A (001) slab of SiO2 (about 7 Å thick, with sulfur in place of the outermost oxygen) was studied in r2SCAN+rVV10, where its E_vac − E_VBM equals 7.36 eV. Within PBE, a (0 0 1)-oriented surface of NaLaO2 (sodium lanthanum oxide) [I41/amd] (8.5 Å thin film) (remark: doubtful: the cell isn't fully relaxed) is found to have a surface formation energy of 0.52 J/m². Within r²SCAN, ordered Zn0.5Hg0.5Se0.5Te0.5 [R3m] is found to have a cell volume per atom of 29.0 A^3/atom. Within HSE06@PBE, P substituting for O (site 4 of 4) in Y2TaNbO8 [C2] (1 in 16) (remark: doubtful) is found to have a computed largest eigenvalue gap in the neighborhood of the Fermi level of 1.232 eV. A (111) slab of Ni3Fe intermetallic (about 8 Å thick, with platinum in place of the outermost nickel) was studied in PBE, where its magnetic moment per atom equals 1.08 μB per atom. Within SevenNet-l3i5 (machine-learned potential), CoPtCu intermetallic [P3m1] is found to have a formation enthalpy of 0.03 eV atom⁻¹. Ag2HgSiTe4 [I-42m] was studied in LDA (remark: doubtful), where its polycrystalline shear modulus in the Voigt-Reuss-Hill approximation equals 15.68 GPa, its Hill-averaged Young's modulus equals 42.95 GPa, its c11 equals 67.45 GPa, its c12 equals 48.52 GPa, its c13 equals 48.87 GPa and its c33 equals 66.37 GPa. KAsF6 [R-3] was studied in r²SCAN, where its cell volume per atom equals 13.6 A^3/atom. When it is measured, the volume is 14.17 Å³/atom (291 K, diffraction). An atomically thin sheet of NbSe2 (niobium selenide) [R-3m] (3-layer-thick film) was studied in LDA, where its DOS within ~0.2 eV of E_F equals 0.579 states/eV per atom. A neutral Li-on-Bi antisite defect in Li2BiSbO6 [R3] (40-site supercell) was studied in PBEsol, where its cell spin magnetic moment equals 4 μ_B and its maximum local spin moment equals 0.482 μ_B. ordered Ga0.5Al0.5As0.25Sb0.75 [Pm] was studied in PBE+D3(BJ) (remark: doubtful: it includes the strain energy of another functional's geometry), where its formation enthalpy equals -0.15 eV atom⁻¹. Within r²SCAN, Cd8Zn4SeS7Te4 [P1] is found to have a ΔH_mix relative to Cd2ZnSe2Te (Cm) and Cd2ZnS2Te (Cm) of -3.411 meV per atom.